Ta5CN4 in R-3m, rhombohedral
functional: revPBE
calculated band gap: 0.00 eV

ZnSnN2 (zinc tin nitride) in R-3m, rhombohedral, on the lattice of ZnGeN2
functional: SCAN
calculated band gap: 1.73 eV

Ba3HfZr2O9 in Cmmm, +1% biaxial strain in the (001) plane
functional: HSE06@PBE
calculated band gap: 4.98 eV

Sc3TaO7 in C2221, -2% biaxial strain in the (001) plane
functional: revTPSS
calculated band gap: 3.48 eV

rhombohedral BaTiO3 in R3m, -2% uniaxial strain along [0001]
functional: DFT-r2SCAN
calculated band gap: 2.93 eV
experiment: BaTiO3 (P4mm): band gap 3.3 eV (n-type)

rutile titanium(IV) oxide
functional: DFT-r2SCAN
calculated band gap: 2.21 eV
experiment: band gap 3.0 eV (rutile, direct)

HfZrO4 in P-4m2, -1.6% uniaxial strain along [110]
functional: HSE06@PBE
calculated band gap: 6.27 eV

Ag4PbSb2 in R-3m, rhombohedral
functional: vdW-DF-C09
calculated band gap: 0.00 eV

Zr2SrBaO6 in Cmmm, orthorhombic
functional: DFT (LDA)
calculated band gap: 3.07 eV

ordered In0.25Ga0.75P in R3m, rhombohedral, -1.5% biaxial strain in the (0001) plane
functional: MS2
calculated band gap: 1.43 eV

ZnGePAs in I212121, orthorhombic, +1% uniaxial strain along [010]
functional: HSE06@PBE
calculated band gap: 1.25 eV

CdI2-type stannic selenide
functional: r2SCAN+D3(BJ)
calculated band gap: 0.94 eV
experiment: band gap 1.02 eV

ilmenite-type magnesium metasilicate
functional: mBJ
calculated band gap: 8.39 eV
experiment: MgSiO3 (enstatite, Pbca): band gap 8.8 eV (300 K, normal-incidence specular reflectance)

Mg3Hf2O7 in Cmc21, +1.5% biaxial strain in the (001) plane
functional: PBE0@PBE
calculated band gap: 6.67 eV

Ta2O5 in Pmmn, +2.4% biaxial strain in the (001) plane, other dimensions held
functional: WC
calculated band gap: 1.93 eV
experiment: unstrained Ta2O5 (phase not stated): band gap 4.0 eV (approximate)

CrVCl6, two-dimensional crystal, +1% uniaxial strain in its plane, at right angles to a shortest lattice vector, other dimensions held
functional: DFT-HSE06
remark: doubtful: the cells may differ in a second way, such as a distortion that only some of them made, so their differences needn't come from the stated change
calculated band gap: 2.91 eV

HfSnO4 in Pmc21
functional: DFT (LDA)
calculated band gap: 2.56 eV

ordered NbS1.5Te0.5 in Pmn21, orthorhombic
functional: r2SCAN+D3(BJ)
calculated band gap: 0.00 eV

GaAlNSb in Pc, monoclinic
functional: PBE+D3
calculated band gap: 0.00 eV

MgGeN2 (magnesium germanium nitride) in P21/c, monoclinic, +2% biaxial strain in the (010) plane
functional: RPBE
calculated band gap: 1.99 eV
experiment: MgGeN2 (Pna21): band gap 4.28 eV (film, optical transmittance)

Ag2Au3 in P4/mmm, tetragonal
functional: PBEsol+SOC
calculated band gap: 0.00 eV

AlGaO3 in Pm-3m, cubic, on the lattice of InAlO3
functional: DFT-PBE
calculated band gap: 0.00 eV
experiment: AlGaO3 (alloy, R-3c): band gap 6.45 eV (film, XPS energy-loss onset)

CaMg14Nb in P-6m2, +1.6% biaxial strain in the (0001) plane
functional: r2SCAN+D3(BJ)
calculated band gap: 0.00 eV

sulvanite-type copper tantalum sulfide
functional: DFT-HSE06
calculated band gap: 2.98 eV
experiment: band gap 2.83 eV (powder, optical spectroscopy)

In4PAs2Sb in Pm, +1.5% biaxial strain in the (001) plane, other dimensions held
functional: DFT-PBEsol
calculated band gap: 0.00 eV

AlGaMgO4 in Imma, orthorhombic, +3% biaxial strain in the (001) plane, other dimensions held
functional: HSE06@PBE
calculated band gap: 5.09 eV

Ti4C3N in Pm-3m, +3% uniaxial strain along [001]
functional: PBE+D2
calculated band gap: 0.00 eV

SnZn4GeSi2N8 in P1, triclinic, -2% uniaxial strain along [100]
functional: DFT-PBE
calculated band gap: 1.90 eV

Hf3BaO6 in P4/mmm, tetragonal, on the lattice of BaTi3O6
functional: RPBE
calculated band gap: 0.00 eV

HfGe3O8 in Cmmm, -3.6% biaxial strain in the (001) plane, other dimensions held
functional: HSE06@PBE
calculated band gap: 4.59 eV

VNbO4 in I41md, tetragonal
functional: revPBE
calculated band gap: 0.00 eV

HfSi3CGe3 in Pmm2, orthorhombic, -3% biaxial strain in the (100) plane, other dimensions held
functional: DFT-PBE
calculated band gap: 0.00 eV